{"compound": "HfSSe", "space_group": "P3m1", "method": "PBE+D3(BJ)", "unit-cell parameter a [Å]": 3.656, "cell parameter along the c axis [Å]": 5.928}
{"compound": "In4NP2Sb", "space_group": "P-4m2", "system": "germanium substituting for phosphorus, 1-in-8 replacement", "method": "PBE", "unit-cell parameter a [Å]": 4.161, "cell parameter along the c axis [Å]": 11.89, "average of the 4 shortest interatomic distances from the doping site [Å]": 2.590, "relative variation of the volume per atom [%]": 0.775}
{"compound": "SiC", "space_group": "P3m1", "system": "nitrogen substituting for carbon (site 4 of 5), 20% N doping", "method": "r2SCAN", "unit-cell parameter a [Å]": 3.078, "cell parameter along the c axis [Å]": 12.42, "average of the 4 shortest interatomic distances from the doping site [Å]": 1.868, "relative variation of the volume per atom [%]": -1.335}
{"compound": "Zr3HfO8", "space_group": "P-4m2", "method": "PBEsol", "unit-cell parameter a [Å]": 3.578, "cell parameter along the c axis [Å]": 10.33}
{"compound": "La6AlAs", "space_group": "P4/mmm", "method": "PBE", "unit-cell parameter a [Å]": 4.922, "cell parameter along the c axis [Å]": 9.863, "calculated density [g/cm^3]": 6.501, "average nearest-neighbor distance ⟨d_NN⟩ [Å]": 3.454, "average nearest-neighbor distance around Al (CN = 12) [Å]": 3.508}
{"compound": "PbSb4Te7", "space_group": "P-3m1", "method": "rVV10", "unit-cell parameter a [Å]": 4.436, "cell parameter along the c axis [Å]": 24.19, "measured": "a = 4.306, c = 24.017 Å (trigonal)"}
{"compound": "GeSb2Te4", "space_group": "R-3m", "method": "PBEsol", "unit-cell parameter a [Å]": 4.245, "cell parameter along the c axis [Å]": 38.82, "calculated density [g/cm^3]": 6.798, "average nearest-neighbor distance ⟨d_NN⟩ [Å]": 2.980, "minimum nearest-neighbour distance [Å]": 2.932, "measured": "a = 4.25, c = 41 Å (selected-area electron diffraction), density 6.467 g/cm³ (stable, layered, calculated from lattice parameters)"}
{"compound": "TaWS2Se2", "space_group": "P3m1", "method": "PBE+D3(BJ)", "unit-cell parameter a [Å]": 3.286, "cell parameter along the c axis [Å]": 24.79}
{"compound": "Sc3BIn", "space_group": "R-3m", "system": "carbon substituting for boron, 1-in-7 replacement", "method": "r2SCAN", "unit-cell parameter a [Å]": 6.592, "cell parameter along the c axis [Å]": 8.067, "average of the 6 shortest interatomic distances from the doping site [Å]": 2.284, "relative variation of the volume per atom [%]": -1.323}
{"compound": "Cu2SeBr", "space_group": "R3m", "system": "Cl substituting for Br, 25% Cl", "method": "r2SCAN", "unit-cell parameter a [Å]": 3.863, "cell parameter along the c axis [Å]": 19.68, "average of the 4 shortest interatomic distances from the doping site [Å]": 2.413, "relative variation of the volume per atom [%]": -1.764}
{"compound": "Pt", "space_group": "Fm-3m", "system": "zinc on a lattice site, 1-in-27 replacement", "method": "PBEsol", "unit-cell parameter a [Å]": 3.910, "average of the 12 shortest interatomic distances from the doping site [Å]": 2.737, "relative variation of the volume per atom [%]": -0.461}
{"compound": "Ga2GeSe", "space_group": "R3m", "system": "tin substituting for gallium (next to 3 Ge and 1 Se), 1-in-32 replacement", "method": "PBE+D3(BJ)", "unit-cell parameter a [Å]": 4.135, "cell parameter along the c axis [Å]": 19.77, "average of the 4 shortest interatomic distances from the doping site [Å]": 2.626, "relative variation of the volume per atom [%]": 0.954}